DFT results

LaYRu4As4 in C2/m (lattice parameters set to LaYRu4P4 values) was studied in MS2, where its D(E) averaged from about 0.2 eV below to about 0.2 eV above EF equals 0.402 states/eV per atom.
Within PBEsol, BaPdAgIn2 in I4mm is found to have a heat of formation of -0.42 eV/atom.
Within r2SCAN, NBT in C2/m (biaxially strained by +1% in the (100) plane) (remark: doubtful) is found to have a hole conductivity effective mass (directional harmonic mean) of 1.502 m₀.
Within GFN1-xTB (tight binding), a 2D sheet of tungsten(IV) selenide is found to have an in-plane ⟨Y2D⟩ of 106.7 N/m.
HfWMo2N4 in P2/m (P = 4 GPa) was studied in PBE, where its maximum first-shell bond length around nitrogen equals 2.235 Å and its ΔV/V0 equals -1.201 %.
ordered CdS0.5Se0.5 in I212121 (biaxially strained by +2% in the (001) plane) was studied in LDA, where its average electron effective mass equals 0.05 m₀.
Within GLLB-SC, kesterite-type MgCu2SnS4 is found to have an average electron effective mass of 0.19 m₀.
Within LDA, PbHgSeTe in R3m is found to have an atomic volume of 27.0 Å^3/atom.
Within PET-OMAD-S (machine-learned potential), GeSb in Fm-3m (+2% biaxial strain in the (001) plane) is found to have an atomic volume of 24.2 Å^3/atom.
Within PBE+U, Sr3CrNiO6 in R-3c is found to have an atomic volume of 13.5 Å^3/atom.
Nb2O5 in P2/m was studied in PBEsol, where its unit-cell edge length a equals 3.836 Å, its lattice parameter b equals 3.848 Å, its lattice constant c equals 6.748 Å, its ρ_calc equals 4.590 g cm⁻³, its mean nearest-neighbour distance equals 1.920 Å and its β angle of the conventional unit cell equals 105.1 °. When it is measured, a = 21.08, b = 3.83, c = 19.33 Å (298 K, powder X-ray diffraction, on the paper's own axes) and the density is 4.55 g/cm³ (H-Nb2O5).
indium(III) antimonide-I was studied in r2SCAN, where its atomic volume equals 35.3 Å^3/atom. In experiments on it, the volume is 33.85 Å³/atom (diffraction).
Within LDA, Y2PCl3 in P4/mmm (+3% [110] uniaxial strain) is found to have a D(E) averaged from about 0.2 eV below to about 0.2 eV above EF of 0.316 states/eV per atom.
Within r2SCAN, Mg2Cd4Se3Te3 in P3m1 (-2.4% [11-20] uniaxial strain) (remark: doubtful: the differences between the cells may be largely numerical noise or rounding) is found to have a hole conductivity effective mass (directional harmonic mean) of 0.337 m₀.
W2Ru3 in R-3m was studied in PET-OMat-S (machine-learned potential), where its wavenumber of the lowest-lying optical phonon at the Brillouin zone centre (negative if imaginary) equals 59.43 cm⁻¹.
Li3AgF4 in R-3m was studied in SevenNet-l3i5+D3(BJ) (machine-learned potential), where its heat of formation equals -2.53 eV/atom.
Within rev-vdW-DF2, PbGeSe3 in R3m (on the lattice of PbSiSe3) is found to have a mean nearest-neighbour distance of 2.673 Å and an avg. NN distance at the Ge site (6 neighbors) of 2.603 Å.
Pt4Bi7Sb in R3 (biaxially strained by +0.8% in the (0001) plane) was studied in PBEsol, where its D(E) averaged from about 0.4 eV below to about 0.4 eV above EF equals 0.349 states/eV per atom, its strain energy equals 1.094 meV atom⁻¹ and its average in-plane stress (tensile positive) equals 0.835 GPa.
Within rVV10, Li4Fe4As3Bi in P4mm (without spin polarization) (remark: doubtful: it includes the strain energy of another functional's geometry) is found to have an E − EFM (reference started ferromagnetic) of 9.38 meV per Fe atom.
BaSr2Cl6 in P-6 (biaxially strained by -1.5% in the (0001) plane) was studied in r2SCAN, where its strain energy equals 3.072 meV atom⁻¹ and its average in-plane stress (tensile positive) equals -1.160 GPa.
Within PBE+D3(BJ), Cd2AsI in P3m1 (remark: doubtful) is found to have a C44 of 2.52 GPa and a Poisson's ratio (Hill) of 0.410.
Within PBE, In3P2As in P3m1 is found to have a heat of formation of -0.25 eV/atom.
Within PBEsol, ZrWO5 in I4mm is found to have an atomic volume of 19.5 Å^3/atom.
Within vdW-DF-cx, MnPtPdNi in Pmmm is found to have a heat of formation of -0.19 eV/atom.